Computed values

When KYGa₂Sb₂ (Pmm2, #25) is calculated with GGA-PBE, the density of states within about 0.2 eV of the Fermi level is 0.354 states/eV per atom. When Ta₃WVC₅ (Imm2, #44) (+2% biaxial strain parallel to (001)) is calculated with GGA-PBEsol, the volume is 10.7 Å³/atom. We ran PBE+D3(BJ) on Al₄TeSeS₂ (P3m1, #156) (constrained to the Ga₄TeSeS₂ lattice) and found that its mean distance to the nearest neighbour is 2.444 Å and its mean distance from the Al site to its 4 nearest neighbours is 2.476 Å. We ran GGA-PBE on Fe₃P₂O₁₀ (C2/m, #12) (+1% strain applied along the [100] axis) and found that its lattice constant a is 13.76 Å, its lattice constant b is 5.241 Å, its lattice constant c is 5.163 Å, its density is 3.700 g/cm³, its mean distance to the nearest neighbour is 1.655 Å and its shortest distance from Fe to its first shell of neighbours is 1.863 Å. We ran DFT-LDA on orthorhombic FeSe₂ (+3% strain applied along the [001] axis) (remark: doubtful) and found that its volume is 16.0 Å³/atom. Experiment gives unstrained FeSe2 (Pnnm) a volume of 16.58 Å³/atom (diffraction). We ran optB88-vdW on cubic perovskite CaZrO₃ and found that its volume is 14.0 Å³/atom. When it is measured, the volume is 12.99 Å³/atom (diffraction). When Ga₆P₂As₃Sb (Cm, #8) is calculated with PBE0@PBE, the calculated band gap is 1.52 eV. When α-CsPbI3 (Pm-3m) is calculated with GGA-PBEsol, the bulk modulus is 17 GPa. When CsPbI3 (Pnma) is measured, the bulk modulus is 14 GPa (powder, synchrotron XRD in a diamond anvil cell).